Within HSE03, trigonal In2NP(11-20) (P3m1) (9.7 Å film) is found to have a calculated minimum vertical band gap of 0.668 eV. Within r2SCAN, trigonal CaTiO2Te(11-20) (P3m1) (5.5 Å film) is found to have a calculated minimum vertical band gap of 1.081 eV. monoclinic strontium calcium oxide SrCa3O4(010) (C2/m) (6.9 Å film) was studied in HSE06@PBE, where its calculated minimum vertical band gap equals 3.534 eV. Within PBEsol, rhombohedral In3Ga2As3Sb2(11-20) (R3m) (4.3 Å film) is found to have a calculated minimum vertical band gap of 1.482 eV. Within HSE06, orthorhombic rubidium gold sulfide RbAuS(100) (Cmcm) (16.5 Å film) is found to have a calculated minimum vertical band gap of 2.860 eV. Within r2SCAN, rhombohedral InGaNAs(11-20) (R3m) (7.2 Å film) is found to have a calculated minimum vertical band gap of 0.496 eV. orthorhombic SnSeS(110) (Imma) (13.3 Å film) was studied in revPBE+D3(BJ), where its calculated minimum vertical band gap equals 0.544 eV. Within r2SCAN, the (100) surface of YScInN3 (Imm2) (10.0 Å film) is found to have a calculated minimum vertical band gap of 0.209 eV. Within LDA (VWN), Zr2SnPtS8 (C2/m) is found to have a calculated minimum vertical band gap of 0.785 eV. Within HSE06, CuPt-ordered GaAlAs2(11-20) (6.0 Å film) is found to have a calculated minimum vertical band gap of 1.000 eV. Within PBEsol, the (110) surface of Mg2CdZnO4 (P4mm) (11.1 Å film) is found to have a calculated minimum vertical band gap of 1.603 eV. Within HSEsol, orthorhombic tin oxide SnO (Pmn21) is found to have a calculated minimum vertical band gap of 2.771 eV. Measurements on SnO (P4/nmm) find a smallest direct gap of 2.5 eV. trigonal magnesium zinc oxide MgZnO2(11-20) (P3m1) (6.6 Å film) was studied in HSE06+D3(BJ), where its calculated minimum vertical band gap equals 3.824 eV. Measurements on MgZnO2 (alloy, P63mc) find a band gap of 4.5 eV (film). rock-salt PbTe(001) (12.9 Å film) was studied in PBEsol, where its calculated minimum vertical band gap equals 0.956 eV. In experiments on bulk PbTe (rocksalt, Fm-3m), the smallest direct gap is 0.32 eV (300 K, direct). Within PBE+D3(BJ), monoclinic As2Se3 (C2/m) is found to have a calculated minimum vertical band gap of 0.624 eV. When As2Se3 (phase not stated) is measured, the smallest direct gap is 2.2 eV (single crystal, optical absorption and photoconduction). monoclinic MgGeO3(100) (C2/m) (6.2 Å film) was studied in HSE06, where its calculated minimum vertical band gap equals 5.429 eV. When bulk MgGeO3 (Pbca) is measured, the optical gap is 5.68 eV (polycrystal, 295 K, diffuse reflectance). Within PBE+D3(BJ), the (110) surface of zinc-blende GaAs (F-43m) (8.0 Å film) is found to have a calculated minimum vertical band gap of 1.248 eV. In experiments on bulk GaAs (zincblende, F-43m), the band gap is 1.43 eV. The (110) surface of AlN (F-43m) (7.7 Å film) was studied in r2SCAN, where its calculated minimum vertical band gap equals 3.241 eV. As measured, AlN (F-43m) has a smallest direct gap of 5.93 eV (film, spectroscopic ellipsometry). β-SiC(110) (12.4 Å film, hydrogen-capped) was studied in HSE06, where its calculated minimum vertical band gap equals 2.761 eV. Measurements on bulk SiC (cubic, F-43m) find a smallest direct gap of 6.0 eV (300 K). InGaAlSb3 (Imm2) was studied in HSE06, where its calculated minimum vertical band gap equals 1.005 eV. rhombohedral CsICl2(11-20) (R-3m) (15.0 Å film) was studied in HSE06@PBE, where its calculated minimum vertical band gap equals 3.403 eV. monoclinic SnSi2N4(010) (P21/m) (7.6 Å film) was studied in HSE06@PBE, where its calculated minimum vertical band gap equals 1.135 eV. The (0001) surface of CaMg2Bi2 (P-3m1) (22.8 Å film) was studied in HSE06@PBE, where its calculated minimum vertical band gap equals 1.242 eV. Within PBE, a (110)-oriented film of LiSi2N3 (about 9 Å thick (on the ordered crystal's own axes)) is found to have a calculated minimum vertical band gap of 3.819 eV. Within SCAN, a sheet of HfZrS4 (P2/m) (1 layer) is found to have a calculated minimum vertical band gap of 1.464 eV. cubic SrF2 (Fm-3m) was studied in PBEsol, where its calculated minimum vertical band gap equals 6.947 eV. Within HSE06@PBE, the (0001) surface of α-Ga2O3 (R-3c) (11.2 Å film) is found to have a calculated minimum vertical band gap of 4.576 eV. Experiment gives bulk Ga2O3 (corundum, R-3c) a smallest direct gap of 5.32 eV. A (001) slab of magnesium oxide MgO (6.3 Å film) was studied in HSE03, where its calculated minimum vertical band gap equals 4.598 eV. When bulk MgO (Fm-3m) is measured, the band gap is 7.7 eV (direct, optical). The (11-20) surface of PbSnSeTe (R3m) (4.5 Å film) was studied in PBE, where its calculated minimum vertical band gap equals 1.240 eV. A (100) slab of YAP (YAlO3) (10.7 Å film) was studied in HSE06@PBE, where its calculated minimum vertical band gap equals 5.235 eV. Within r2SCAN, the (001) surface of GeSnO4 (P21/c) (7.7 Å film) is found to have a calculated minimum vertical band gap of 1.708 eV. monoclinic gallium aluminum sulfide GaAlS3(001) (C2/m) (20.3 Å film) was studied in PBEsol, where its calculated minimum vertical band gap equals 1.428 eV.